Simulation summary

formula & space group & system & measured & functional & remark & result \\
\hline
Ta2FeIr3 & Cmmm & on the lattice of V2FeIr3 & - & DFT-r2SCAN & - & compression modulus 437 GPa \\
Si$_{3}$CO$_{8}$ & C2, no. 5 & - & - & r2SCAN+D3(BJ) & - & ΔE$_{f}$ -2.35 eV/atom \\
Zr$_{3}$O & P6$_{3}$22, no. 182 & - & Zr3O (R-3c): volume = 17.83 Å³/atom (diffraction) & PET-MAD-S 1.6 (machine-learned potential) & - & V/N 18.0 A^3/atom \\
Ag4NpO5 & I4/m & - & - & DFT-r2SCAN & - & compression modulus 87 GPa \\
Co$_{2}$Ag$_{3}$Al$_{3}$ & P4/mmm, no. 123 & under 10 GPa & - & HSEsol & - & calculated bandgap energy 0.00 eV \\
Cu$_{3}$Ga & Pm-3m, no. 221 & - & - & DFT-HSE06 & - & compression modulus 124 GPa \\
Ga$_{4}$Al$_{2}$PSb$_{5}$ & R3, no. 146 & - & - & r2SCANh & - & calculated bandgap energy 0.78 eV \\
Ti$_{2}$RuNiBi$_{2}$ & I-42d, no. 122 & lattice fixed to that of Zr$_{2}$RuNiBi$_{2}$ & - & DFT-PBEsol & - & modulus of rigidity (Hill average) 38.83 GPa; Young's modulus (Voigt–Reuss–Hill average) 101.2 GPa; C11 148.0 GPa; C12 53.98 GPa; C13 55.18 GPa \\
CoAgAl$_{6}$ & R-3, no. 148 & - & - & DFT-PBEsol & - & V/N 18.3 A^3/atom \\
CoIrAl$_{2}$Cu$_{2}$ & C2/m, no. 12 & - & - & DFT (LDA) & doubtful: it includes the strain energy of another functional's geometry & ΔE$_{f}$ -0.26 eV/atom \\
ScPd$_{2}$Ni & P4/mmm, no. 123 & ferromagnetic (100) planes stacked antiferromagnetically & - & DFT-PBEsol & - & net spin moment 0.00 Bohr magnetons per atom \\
La$_{3}$TaS$_{7}$ & Cmcm, no. 63 & - & - & DFT-HSE06 & - & calculated smallest valence-to-conduction band gap at the same k-point 2.074 eV \\
EuAgTeF & P4/nmm, no. 129 & - & - & DFT-r2SCAN & - & lowest optical phonon frequency at Γ (imaginary shown as negative) 47.64 cm-1 \\
V$_{5}$CuCo$_{4}$ & P4/mmm, no. 123 & - & - & vdW-DF & - & DOS near E$_{F}$ (about ±0.2 eV) 1.143 states/eV per atom \\
PbSb2O6 & P-31m & - & volume = 14.49 Å³/atom (diffraction) & DFT-r2SCAN & - & V/N 14.7 A^3/atom \\
GeSSe & - & sheet, on the lattice of SnSSe & - & DFT-r2SCAN & doubtful & ionization potential 7.03 eV \\